First-principles data

Crystal  Space group  Case  Method  Remark  E_form [eV/atom]  expt.
PbBa2As2  Cmc21, #36  -  PET-OMat-S (machine-learned potential)  -  -0.83  -
CrB-type calcium monosilicide  -  -  DFT-PBE  -  -0.54  formation enthalpy -99.21 kJ/mol (powder, 298 K, Knudsen effusion mass spectrometry and microbalance)
Al2NP  P-6m2, #187  -  rev-vdW-DF2  -  -0.05  -
TaSSe  P-3m1, #164  P-3m1 configuration, 25% heteroatomic pairs  SevenNet-0 (machine-learned potential)  doubtful: it includes the strain energy of another functional's geometry  -0.91  -
rock-salt GaTe  Fm-3m  -  DFT (LDA)  -  -0.25  GaTe (C2/m): formation enthalpy -0.40421 eV/atom (298 K, calorimetry)
MoSiC2  P3m1, #156  -  DFT-PBE  doubtful: it includes the strain energy of another functional's geometry  0.18  -
FeMnSr2O6  P4/mmm, #123  -  DFT (LDA)  doubtful: it includes the strain energy of another functional's geometry  -2.44  -
NbSi5C3Ge3  P3m1, #156  -  DFT (LDA)  doubtful: it includes the strain energy of another functional's geometry  0.35  -
Pb2ZrHfO6  Pmm2  -  DFT-PBE  -  -2.55  -
ordered Si0.5Sn0.5  P63/mmc, #194  -  optB88-vdW  -  0.41  -
CuLuS2  P3m1, #156  -  WC  -  -1.48  -
barium iron tantalate  P4/mmm, #123  -  DFT-r2SCAN  not the ground state  -2.92  -
AlCuBaH6  F-43m, #216  -  PET-OMat-S (machine-learned potential)  -  -0.15  -
Hg4SeSTe2  P4/mmm  -  PET-OMat-S (machine-learned potential)  -  0.04  -
AlB3N4  Imm2, #44  -  r2SCAN+rVV10  doubtful: it includes the strain energy of another functional's geometry  -0.97  -
InSc2N3  C2/m, #12  -  DFT-PBEsol  doubtful: it includes the strain energy of another functional's geometry  -1.29  -
ZrHfSr2O6  Pmm2, #25  -  DFT-PBE  doubtful: it includes the strain energy of another functional's geometry  -3.33  -
Ga2InSb3  P3m1, #156  -  DFT-PBE  -  -0.13  -
B5AlN5P  P3m1, #156  -  MACE-MPA-0 (machine-learned potential)  -  -0.72  -
CuCo  Pmmn, #59  -  DFT-PBE  doubtful: it includes the strain energy of another functional's geometry  0.14  -
Mg2Pd  P6222  -  PET-OMat-S (machine-learned potential)  -  -0.52  -
AuLa2O4  I4/mmm, #139  -  DFT-PBEsol  -  -2.56  -
Sn3S2Se4  P-3m1, #164  -  DFT (LDA)  doubtful: it includes the strain energy of another functional's geometry  -0.38  -
Sr2CaZr2O7  I4mm  -  vdW-DF-cx  doubtful: it includes the strain energy of another functional's geometry  -3.47  -
24R-silicon carbide  R3m, #160  -  rSCAN  doubtful: it includes the strain energy of another functional's geometry  -0.35  SiC (β, cubic, F-43m): formation enthalpy -0.338 eV/atom (298 K)
AgCuPdSn  Pmm2  -  DFT-PBE  doubtful: it includes the strain energy of another functional's geometry  -0.13  -
BaInCrF7  C2/c  -  PBE+U  -  -3.26  -
ordered SnS0.5Se0.5  Amm2, #38  -  rev-vdW-DF2  -  -0.52  -
Zr2ScKO6  Amm2, #38  -  DFT-PBEsol  -  -3.10  -
Cu3Co3Sb2  P4mm, #99  -  PET-OMat-S (machine-learned potential)  -  0.12  -
Sr2SiCO6  R32  -  DFT-PBE  -  -2.49  -
ordered Al0.5In0.5Sb  P3m1, #156  -  DFT-PBE  doubtful: it includes the strain energy of another functional's geometry  0.05  -